First-principles data

With PBEsol, we obtain for Sr2NiWO6 [Fm-3m] (on the lattice of Ba2NiWO6) a largest on-site spin moment of 1.588 μ_B. When Sr2NiWO6 (I4/m) is measured, the ordered moment is 1.9 μB (for Ni, give or take 0.2, at 1.5 K, by neutron diffraction, on a powder).
With SCAN, we obtain for Hg4S3Se [No. 156] a ΔH_f of -0.17 eV atom⁻¹.
With SevenNet-l3i5 (machine-learned potential), we obtain for Sn2Ge5Si [No. 156] ((0001)-plane biaxial strain: -2.4%) an energy relative to the unstrained structure of 8.534 meV per atom and an avg. in-plane stress (+ = tension) of -2.251 GPa.
Calculations on Tl2ClI [No. 38] (uniaxial strain ε = -3% along [100]) with PBEsol yield an average electron effective mass of 0.32 m₀.
Calculations on MoW3Se7Te [No. 8] with rVV10 yield a m_h* (harmonic average over directions) of 0.991 m₀.
Calculations on ReSTe [No. 160] ((0001)-plane biaxial strain: -1%) with PBE+D3(BJ) yield an electronic DOS in a window of about ±0.2 eV centered on the Fermi energy of 0.745 states/eV per atom, a mean Fermi speed of 3.223 10⁵ m/s, an energy relative to the unstrained structure of 1.889 meV per atom and an avg. in-plane stress (+ = tension) of -1.389 GPa.
With MACE-MPA-0 (machine-learned potential), we obtain for FeNiB2 [Amm2] (+2% uniaxial strain along [010]) an atomic volume of 7.9 Å³ per atom.
With r2SCAN, we obtain for rock-salt tin arsenide [No. 225] a density ρ of 6.758 g/cm^3, a mean NN distance of 2.876 Å, an a-axis length of 5.752 Å and a mean As-site bond distance (CN = 6) of 2.876 Å. As measured, it has a = 5.692 Å (cubic).
With r2SCAN, we obtain for Fe2HgAs4O14 [No. 2] a largest on-site spin moment of 4.180 μ_B.
With vdW-DF2, we obtain for fluorite-type cobalt disilicide (ε_biax = +1.6% in the (001) plane, all other strains zero) an electronic DOS in a window of about ±0.2 eV centered on the Fermi energy of 0.446 states/eV per atom, a mean Fermi speed of 6.277 10⁵ m/s, an energy relative to the unstrained structure of 6.120 meV per atom and an avg. in-plane stress (+ = tension) of 4.157 GPa.
With LDA, we obtain for tin telluride [No. 166] (remark: doubtful: it includes the strain energy of another functional's geometry) a ΔH_f of -0.21 eV atom⁻¹. Experimentally, SnTe (cubic, Fm-3m) has a formation enthalpy of -61.1 kJ/mol.
Calculations on a 2D sheet of SnZrSSe3 (uniaxially strained by +2.4% along a shortest lattice vector) with vdW-DF-C09 (remark: doubtful) yield a work function of 6.02 eV.
Calculations on a 2D sheet of SnCuO2 with PBE (remark: doubtful) yield an electronic DOS in a window of about ±0.2 eV centered on the Fermi energy of 0.245 states/eV per atom.
With PBEsol, we obtain for L12 SnMg3 an atomic volume of 22.0 Å³ per atom.
Calculations on cubic perovskite cesium calcium bromide [No. 221] with MACE-MPA-0 (machine-learned potential) yield a lowest zone-centre optic mode frequency (negative when imaginary) of 31.48 1/cm.
Calculations on TaSiC2 [No. 186] (uniaxial strain ε = +1.5% along [1-100]) with MACE-MPA-0 (machine-learned potential) yield an energy relative to the unstrained structure of 1.620 meV per atom and a uniaxial stress (+ tensile, − compressive) of 2.753 GPa.